Zn2SnGeN4 (space group Pc), -0.5% biaxial strain in the (010) plane by PET-OMat-S (machine-learned potential) -> energy relative to the unstrained cell 0.588 meV/atom, mean in-plane stress, positive in tension -1.436 GPa
ZrTi4N5 (space group Immm), at 6 GPa by PBEsol -> density of states within about 0.2 eV of the Fermi level 0.382 states/eV per atom
MoWCo6 (space group P-6m2) by PET-OMat-S (machine-learned potential) (remark: without LO-TO splitting) -> highest zone-center phonon frequency 292 cm⁻¹
TaRe (space group P4/nmm) by LDA -> theoretical band gap 0.00 eV
Ga2AlBN4 (space group Pm), -2% biaxial strain in the (001) plane by PBE (remark: doubtful) -> hole mass (harmonic mean over directions) 0.589 m_e
CrMn2Te3 (space group C2/m) by PBEsol -> lattice constant a 20.67 Å, lattice constant b 3.981 Å, lattice constant c 6.120 Å, density 7.182 g/cm³, mean distance to the nearest neighbour 2.749 Å, β of the conventional cell 90.02 °
Mg2CdZn3O6 (space group R3), +1.2% uniaxial strain along [0001] by PET-OMat-S (machine-learned potential) -> lowest optical phonon at the zone centre (negative if imaginary) 81.10 cm⁻¹
InGaPSb (space group Pmm2), +2.4% biaxial strain in the (100) plane, other dimensions held by vdW-DF-cx -> energy relative to the unstrained cell 12.80 meV/atom, mean in-plane stress, positive in tension 2.935 GPa
Ga2NSb (space group R3m) by PBE -> density 5.748 g/cm³, mean distance to the nearest neighbour 2.174 Å, lattice constant a 3.712 Å, lattice constant c 19.99 Å, mean distance from the Sb site to its 4 nearest neighbours 2.646 Å
SnSi3C4 (space group P3m1), +3% biaxial strain in the (0001) plane, other dimensions held by PBEsol (remark: without LO-TO splitting) -> highest zone-center phonon frequency 854 cm⁻¹
Mg3P2 (space group P-3m1) by r2SCAN -> formation energy -0.79 eV per atom [experiment: Mg3P2 (Ia-3): formation enthalpy -0.9631 eV/atom (298 K, relative to white phosphorus)]
GeZrCSn (space group R3m) by optB86b-vdW -> density of states within about 0.2 eV of the Fermi level 0.390 states/eV per atom, mean Fermi velocity 6.760 10⁵ m/s
1T-TiSe2 (space group P-3m1) by r2SCAN+rVV10 -> volume 22.1 Å³ per atom [experiment: volume 21.60 Å³/atom (diffraction)]
Ag2O3 (space group Fdd2) by PBEsol -> hole mass (harmonic mean over directions) 2.777 m_e
rock salt PbSe, at 1.5 GPa by PBE -> volume 29.0 Å³ per atom [experiment: PbSe (Fm-3m) at ambient pressure: volume 28.67 Å³/atom (298 K, diffraction)]
Pt2SSe3 (space group P3m1) by optB88-vdW (remark: doubtful) -> density of states within about 0.2 eV of the Fermi level 0.208 states/eV per atom
HfZrS4, 2D sheet, +1.2% uniaxial strain along a shortest lattice vector by r2SCAN -> theoretical smallest direct gap 1.604 eV
VCrSe2 (space group C2/m) by SevenNet-l3i5 (machine-learned potential) (remark: doubtful) -> volume 18.1 Å³ per atom
MgMnGe2N4 (space group Cm) by LDA (remark: doubtful: it includes the strain energy of another functional's geometry) -> formation energy -0.26 eV per atom
TiSi6C7 (space group R3m), -1.5% biaxial strain in the (0001) plane by PBE -> theoretical smallest direct gap 1.389 eV
TaNbO5 (space group Pmc21), +3% biaxial strain in the (010) plane by SevenNet-0 (machine-learned potential) (remark: doubtful: it relaxed to a cell whose proportions differ from the given one's by over 8%) -> energy relative to the unstrained cell 5.036 meV/atom, mean in-plane stress, positive in tension 1.350 GPa
HfNbO4 (space group P-4m2), +1.2% uniaxial strain along [001] by PBEsol -> lattice constant a 3.538 Å, lattice constant c 5.098 Å, density 8.727 g/cm³, mean distance to the nearest neighbour 2.043 Å, shortest distance from O to its first shell of neighbours 2.033 Å, longest distance from O to its first shell of neighbours 2.590 Å
TaS2 (space group R-3m) by PBE+D3(BJ) -> density of states within about 0.2 eV of the Fermi level 0.475 states/eV per atom, mean Fermi velocity 5.435 10⁵ m/s, Drude plasma energy (mean over directions) 4.753 eV, Drude plasma energy (in the basal plane) 5.692 eV, resistivity times mean free path, ρλ (mean over directions) 13.49 10⁻¹⁶ Ω m², resistivity times mean free path, ρλ (in the basal plane) 9.463 10⁻¹⁶ Ω m² [experiment: TaS2 (P63/mmc): plasma energy 2.98 eV (roughly, in the basal plane, from the integrated optical conductivity, on a single crystal), plasma energy 2.98 eV (single crystal, in the basal plane, in-plane reflectivity)]
YGa2AlO6 (space group Cm) by r2SCAN (remark: doubtful) -> hole mass (harmonic mean over directions) 5.393 m_e
Zn4S3Te (space group P3m1) by Stillinger-Weber (force field) -> lowest optical phonon at the zone centre (negative if imaginary) 55.16 cm⁻¹
Ge2Sb2Se2Te3 (space group Cm), -2.4% biaxial strain in the (001) plane by PBEsol -> longest distance from Sb to its first shell of neighbours 3.096 Å, strain normal to the (001) plane 1.346 %
BaV4Ag3O12 (space group Im-3) by PBE+U -> net magnetic moment 0.05 μB per atom
Ta2Si (space group I4/mcm), +3% biaxial strain in the (100) plane, other dimensions held by PBEsol -> mean distance to the nearest neighbour 2.642 Å, shortest distance from Si to its first shell of neighbours 2.594 Å, longest distance from Si to its first shell of neighbours 2.671 Å
CuCaP (space group P-62m) by PET-OMAD-S+D3(BJ) (machine-learned potential) -> formation energy -0.86 eV per atom
LaAg2 (space group P6/mmm) by PBEsol (remark: without LO-TO splitting) -> highest zone-center phonon frequency 153 cm⁻¹
WMoRuCo (space group Pmmm), on the lattice of NbMoRuCo by PBEsol -> theoretical band gap 0.00 eV
TlYS2 (space group R-3m) by PET-OMAD-S (machine-learned potential) -> volume 25.0 Å³ per atom